- TiSnO₄ (space group I4₁/a): SevenNet-l3i5 (machine-learned potential) energy of formation -2.2 eV/atom
- CrB-type YGe (space group Cmcm), (010) surface, 5.4 Å film: GGA-PBE mean distance to the nearest neighbour 2.888 Å, distance between the film's outermost nuclei 2.778 Å, shortest distance between two atoms 2.831 Å
- CoRuGeSi (space group P4mm): GGA-PBEsol lattice constant a 3.119 Å, lattice constant c 5.234 Å, density 8.501 g/cm³, mean distance to the nearest neighbour 2.369 Å, shortest distance between two atoms 2.334 Å
- hexagonal Ge2Bi2Te5 (space group P-3m1), neutral Te vacancy (next to 6 Ge), 36-atom cell, from the pure elements: MACE-MPA-0 (machine-learned potential) (remark: doubtful: it includes the strain energy of another functional's geometry) defect formation energy 1.8 eV
- Hf₂Pd (space group I4/mmm): GGA-PBEsol lattice constant a 3.261 Å, lattice constant c 10.64 Å, density 13.61 g/cm³, mean distance to the nearest neighbour 2.853 Å, shortest distance between two atoms 2.853 Å; vs experimental value: a = 3.251, c = 11.061 Å (X-ray powder diffraction)
- wurtzite cadmium sulfide, neutral cadmium interstitial, 36-atom cell: HSE (remark: doubtful: the step to a band edge, which was taken from another method's bands, may not hold here) theoretical gap between filled and empty levels 0.421 eV
- fluorite-type CoSi2 (space group Fm-3m), (111) surface, 12.3 Å film: DFT-LDA (remark: doubtful: it includes the strain energy of another functional's geometry) surface energy 1.9 J/m2
- GeSi₃H, 2D form: HSE06@PBE theoretical band gap 1.1 eV
- Cd₂SSe (space group P4/nmm), chlorine atom occupying a sulfur lattice site, 1 in 8: rVV10 substitution energy -1.1 eV
- KSbSe2 (space group P2/c), (001) surface, 18.8 Å film: r²SCAN (remark: doubtful: it includes the strain energy of another functional's geometry) surface energy 0.1 J/m2
- In₆Al₅GaP₁₀As₂ (space group P1): PET-OMAD-S (machine-learned potential) energy of formation -0.3 eV/atom
- Ge2STe (space group Cm), (010) surface, 8.1 Å film: MS2 (remark: doubtful: it includes the strain energy of another functional's geometry) surface energy 0.3 J/m2
- monoclinic hafnium oxide, (010) face, 7.7 Å film: GGA-PBEsol electron affinity 1.8 eV; vs experimental value: HfO2 (phase not stated): electron affinity = 2.7 eV
- BiSb3SeTe5 (space group Cm), P substituting for Se, 1 in 4: revPBE+D3(BJ) substitution energy 1.2 eV
- Sn2SSe (space group Amm2): HSE06@PBE (remark: doubtful: the k-points may have missed a band edge, or a crossing of bands) theoretical smallest direct gap 1.179 eV
- 3R-CuRhO₂, (11-20) face, 6.1 Å film: r²SCAN surface energy 1.5 J/m2
- TiNbAlC (space group P-3m1), neutral C interstitial, 32-atom cell, from the pure elements: GGA-PBE defect formation energy 1.4 eV
- WMo₃S₃Se₅ (space group P3m1), neutral sulfur antisite on the selenium site (site 5 of 5), 36-atom cell, from the pure elements: GGA-PBE (remark: doubtful: it includes the strain energy of another functional's geometry) defect formation energy -0.6 eV
- orthorhombic PtSi (space group Pnma): MACE-MPA-0 (machine-learned potential) volume 15 Å³/atom; vs experimental value: volume = 14.79 Å³/atom (diffraction)
- InAlAsP (space group P3m1), (11-20) face, 4.1 Å film: r²SCAN ionization energy 5.9 eV
- InAl₂Sb₃ (space group P3m1), (11-20) face, 6.6 Å film: DFT-LDA mean distance to the nearest neighbour 2.659 Å, distance between the film's outermost nuclei 5.158 Å, shortest distance between two atoms 2.621 Å
- Ge₃C (space group P3m1), (11-20) face, 3.6 Å film: vdW-DF-cx electron affinity 4.2 eV
- L10 NiFe (space group P4/mmm): WC net moment 1.6 μB/atom; vs experimental value: Fe0.5Ni0.5 (alloy, Fm-3m): saturation moment per atom = 1.56 μB (single crystal, 300 K, disordered, volume magnetization)
- BST50 (space group I4mm), iron atom occupying a titanium lattice site, 1 in 6: GGA-PBEsol lattice constant a 5.535 Å, lattice constant c 7.819 Å, mean distance from the doped site to its 6 nearest neighbours 1.914 Å, change in volume per atom -2.187 %
- Sn₂Pt₂S₇Se (space group Cm), 2D form, 2 layers: PBE+D3(BJ) mean electron mass 0.76 m_e
- Mo₃InSe₃ (space group P6₃/m), (0001) face, 11.2 Å film: GGA-PBEsol (remark: doubtful) surface energy 1.0 J/m2
- calcite-type titanium borate (space group R-3c): GGA-PBE volume 10 Å³/atom; vs experimental value: volume = 9.42 Å³/atom (diffraction)
- Cs₃CoF₆ (space group Fm-3m): SevenNet-0 (machine-learned potential) (remark: not the ground state) volume 21 Å³/atom
- CsNa₂BO₃ (space group Pmmn): GGA-PBE energy of formation -1.9 eV/atom
- Ni3Ga4 (space group C2/m): LDA (VWN) density of states within about 0.2 eV of the Fermi level 0.471 states/eV per atom
- NiRu₃GeSi (space group Pmn2₁): MACE-MPA-0 (machine-learned potential) volume 13 Å³/atom
- Pt2GeSi (space group Pm): GGA-PBE (remark: doubtful: it includes the strain energy of another functional's geometry) energy of formation -0.5 eV/atom